Calculated properties

With HSE06, we obtain for K2CuC2O6 (Fdd2) a calculated bandgap of 3.8 eV.

Calculations on ordered Zr0.25Ti0.75S2 (C2/m) with r2SCAN+D3(BJ) yield a ΔE relative to the R-3m configuration of -0.215 meV/atom.

Calculations on ScInS2 (R-3m) with RPA@r2SCAN yield a formation energy from the elements of -1.6 eV/atom.

Calculations on perovskite Ti3AlN (+3.6% [001] uniaxial strain, lateral dimensions fixed) with PBEsol+DMFT yield a largest lasting magnetic moment of any d shell in the paramagnetic regime of 0.219 Bohr magnetons, an instantaneous d-shell moment (maximum over sites) of 1.621 Bohr magnetons and an effective mass enhancement of 1.280.

With rev-vdW-DF2, we obtain for MnZr3O8 (R-3m) an energy at which optical absorption first reaches 10 per micrometre of 2.307 eV, a R at 589 nm of 28.53 %, a refractive index at 589 nm of 3.277, an extinction coefficient k at 589 nm of 0.222, a refractive index at 193 nm of 2.370 and an extinction coefficient k at 193 nm of 1.387.

Calculations on SnBr2 (Pnma) with MS1 yield a calculated bandgap of 2.7 eV. In experiments on it, the band gap is 3.4 eV.

With r2SCAN-L, we obtain for Pt2Al (Pnma) (under biaxial strain of +1.5% in the (100) plane) a DOS within ~0.4 eV of E_F of 0.366 states/eV per atom.

With PBEsol, we obtain for Sc2In2Al3As7 (Cm) a calculated bandgap of 0.0 eV.

Calculations on Pb4SSe2Te (Cccm) with PBEsol yield a calculated bandgap of 0.0 eV.

Calculations on Mg2Zn2S3Te (R3m) with revM11 yield a calculated lowest direct band-gap energy E_dir of 6.538 eV.

Calculations on Pd2Sn3 (P63/mmc) (under biaxial strain of -1.5% in the (10-10) plane) with BLYP yield a DOS within ~0.2 eV of E_F of 0.343 states/eV per atom.

With PBEsol, we obtain for CrPtNi6 (P4/mmm) a magnetic moment per atom of 0.0 μ_B/atom.

With PBEsol, we obtain for orthorhombic BaSi2 (under biaxial strain of -0.75% in the (010) plane) a calculated bandgap of 0.6 eV. Experiment gives unstrained BaSi2 (Pnma) a band gap of 1.3 eV.

With LDA, we obtain for NbVFe6 (P-6m2) a DOS within ~0.2 eV of E_F of 1.517 states/eV per atom, a spin polarization near the Fermi level of -20.76 % and a maximum spin magnetic moment on a single atom of 0.705 Bohr magnetons.

With WC, we obtain for Os2Co3Ge (P-3m1) (at the lattice parameters of Fe2Co3Ge) a DOS within ~0.2 eV of E_F of 1.182 states/eV per atom, a spin polarization near the Fermi level of -6.10 % and a maximum spin magnetic moment on a single atom of 0.189 Bohr magnetons.

Calculations on CoPd3Pt3 (R3m) (no spin) with PBEsol yield a lattice constant a of 2.728 Å, a length of lattice vector c of 46.11 Å, a D_calc of 16.15 g/cc and a mean NN distance of 2.651 Å.

Calculations on Sr3VN3 (Cmcm) with GW (G0W0@HSE06) yield a calculated lowest direct band-gap energy E_dir of 2.318 eV.

Calculations on Mg2Sc2S3Te2 (P-3m1) with BEEF-vdW (remark: without LO-TO splitting) yield a highest optical phonon frequency at Γ of 454 cm^-1.

With GW (G0W0@r2SCAN), we obtain for AlSBr (P3m1) a calculated bandgap of 4.8 eV.

Calculations on ordered HgSe0.8Te0.2 (R3m) (under biaxial strain of -3% in the (0001) plane) with PET-MAD-S 1.6 (machine-learned potential) yield an atomic volume of 30 Å3/atom.

Calculations on MgZnSiAl2 (I4mm) ([110] axis strained uniaxially by +2%) with SevenNet-0 (machine-learned potential) yield a ΔE vs. the undeformed cell of 1.221 meV/atom and a tension-positive uniaxial stress of 1.088 GPa.

Calculations on SnTe2 (P63mc) (-3% biaxial strain parallel to (0001), zero out-of-plane strain) with rev-vdW-DF2 (remark: doubtful) yield a DOS within ~0.2 eV of E_F of 0.549 states/eV per atom.

Calculations on CoNiCu3 (Fmm2) (I4mm order) with r2SCAN yield an atomic volume of 11 Å3/atom.

Calculations on Sr2FeTaO6 (P4/mmm) (under biaxial strain of +3% in the (001) plane) with r2SCAN yield an atomic volume of 13 Å3/atom. Measurements on unstrained Sr2FeTaO6 (P21/c) find a volume of 12.57 Å³/atom (diffraction).